Calculated properties

Q: What does PET-OMat-S (machine-learned potential) give for Al2Mn3Nb3 (No. 160)?
A: The modulus of rigidity (Hill average) is 57.07 GPa, the Young's modulus E in the Hill approximation is 149.8 GPa, the elastic stiffness coefficient c11 is 216.7 GPa, the elastic stiffness coefficient c12 is 90.51 GPa, the elastic stiffness coefficient c13 is 88.17 GPa and the elastic stiffness coefficient c33 is 228.7 GPa.

Task: estimate the PBE result for wurtzite aluminum nitride (No. 186).
Answer: minimum optical phonon frequency ω_min at the Γ point (imaginary modes negative) 236.5 cm⁻¹ and mean electronic dielectric constant ε∞ 4.550
As measured, it has an electronic permittivity of 4.6.

Q: What does SevenNet-l3i5 (machine-learned potential) give for CaH12O6Br2 (P321)?
A: The mean atomic volume is 11 A^3/atom.
In the lab, it shows a volume of 11.04 Å³/atom (diffraction).

Task: estimate the PET-OMat-S (machine-learned potential) result for Bi2Ba (No. 63).
Answer: formation energy from the elements -0.6 eV/atom

Q: What does PBE give for Ti3Zr2N5 (No. 71)?
A: The N(E) within ~0.2 eV of EF is 0.388 states/eV per atom.

Task: estimate the optB88-vdW result for TiHfS4 (No. 164) (biaxial ε∥ = +2%, (0001) plane).
Answer: E(ε) − E(0) 7.937 meV atom⁻¹ and average in-plane normal stress (+ tensile, − compressive) 3.084 GPa

Q: What does PBEsol give for beta-diantimony tetroxide?
A: The minimum Sb–neighbor distance d_min is 1.992 Å.

Task: estimate the optB88-vdW result for GaB2PAs2 (No. 156).
Answer: mean atomic volume 16 A^3/atom

Q: What does revPBE give for CoPtO2 (No. 166) (biaxial ε∥ = -2.25%, (0001) plane)?
A: The computed band gap is 0.0 eV.
In the lab, unstrained CoPtO2 (delafossite 3R, R-3m) shows a band gap of 0 eV (metallic, no gap).

Q: What does PET-OMAD-S (machine-learned potential) give for CuAl3S3Te2 (No. 189)?
A: The elastic stiffness coefficient c11 is -143.6 GPa, the elastic stiffness coefficient c12 is 265.5 GPa, the elastic stiffness coefficient c13 is 31.04 GPa, the elastic stiffness coefficient c33 is 66.73 GPa and the elastic stiffness coefficient c44 is 5.77 GPa.

Q: What does GW (G₀W₀@PBE) give for CaTiO3 (calcium titanate) (No. 160)?
A: The computed band gap is 4.1 eV.
Experimentally, CaTiO3 (Pnma) has a band gap of 3.6 eV (approximate).

Q: What does HSE06 give for GaAl3As3Bi (No. 160)?
A: The computed band gap is 0.2 eV.

Q: What does LAK give for Al4PAs3 (No. 25)?
A: The modulus of rigidity (Hill average) is 50.07 GPa, the Young's modulus E in the Hill approximation is 123.6 GPa, the Poisson's ratio (Voigt–Reuss–Hill average) is 0.234, the Vickers hardness HV from an empirical formula is 7.561 GPa and the polycrystalline longitudinal sound velocity is 6.599 km/s.

Q: What does PBE give for B3PAsSb (No. 156)?
A: The minimum optical phonon frequency ω_min at the Γ point (imaginary modes negative) is 102.7 cm⁻¹.

Q: What does PBEsol give for AlMoGe (No. 153) (biaxial ε∥ = -1.2%, (0001) plane)?
A: The N(E) within ~0.2 eV of EF is 0.574 states/eV per atom, the E(ε) − E(0) is 5.413 meV atom⁻¹ and the average in-plane normal stress (+ tensile, − compressive) is -4.878 GPa.

Task: estimate the PBE result for Fe3Ru3S8 (No. 166).
Answer: N(E) within ~0.4 eV of EF 1.024 states/eV per atom, spin polarisation near the Fermi level -21.16 % and largest local magnetic moment (spin contribution) 1.996 μ_B